Computed values

[SevenNet-l3i5 (machine-learned potential)] hexagonal ZrN (P6_3/mmc), -3% axial strain along [1-100] at fixed cross-section: min. optical phonon freq. at Γ (imag. as negative) = 175.7 1/cm
[DFT-LDA] trigonal Sc2BN3 (P-3m1) (remark: doubtful: the cell is unstable against strain in DFT): elastic stiffness coefficient c11 = 180.2 GPa, elastic stiffness coefficient c12 = 438.7 GPa, elastic stiffness coefficient c13 = 136.0 GPa, elastic stiffness coefficient c33 = 502.6 GPa, elastic stiffness coefficient c44 = -26.26 GPa
[DFT-LDA] cubic MgO (Fm-3m): ΔH_f = -3.1 eV atom⁻¹ [measured: formation enthalpy = -601 kJ/mol (cubic)]
[HSE06@PBE] Ta2O5 (Cmmm): calculated lowest direct bandgap = 4.578 eV [measured: Ta2O5 (Amm2): band gap = 4.0 eV (powder, diffuse reflectance)]
[DFT (PBE)] rhombohedral NaTaN2 (R-3m): ΔH_f = -1.0 eV atom⁻¹
[DFT (r2SCAN)] Ga4AsSb3 (Cmmm): D(E) averaged from about 0.2 eV below to about 0.2 eV above E_F = 0.479 states/eV per atom
[hybrid DFT (HSE06)] orthorhombic Ba3ZrTi2O9 (Pmm2), uniaxial strain ε = +1% along [001]: calculated lowest direct bandgap = 4.092 eV
[LAK] monoclinic HfO2 (C2/m) (remark: doubtful: it includes the strain energy of another functional's geometry): ΔH_f = -3.9 eV atom⁻¹ [measured: HfO2 (monoclinic, P21/c): formation enthalpy = -1144.7 kJ/mol, or -3.9547 eV/atom (298 K)]
[DFT (PBE)] monoclinic Sc3InAl2N6 (Cm) (remark: doubtful: it includes the strain energy of another functional's geometry): ΔH_f = -1.2 eV atom⁻¹
[r2SCAN+rVV10] orthorhombic HfWO4 (Cmmm), biaxially strained by -1.5% in the (001) plane: calculated band gap = 0.0 eV
[HSE03+SOC] tetragonal ordered Ge0.5Sn0.5O (P4mm), at 2 GPa: calculated lowest direct bandgap = 2.002 eV
[DFT (PBEsol)] orthorhombic HNiO2 (Cmcm): ΔH_f = -1.0 eV atom⁻¹ [measured: HNiO2 (phase not stated): formation enthalpy = -391.2 kJ/mol (298 K)]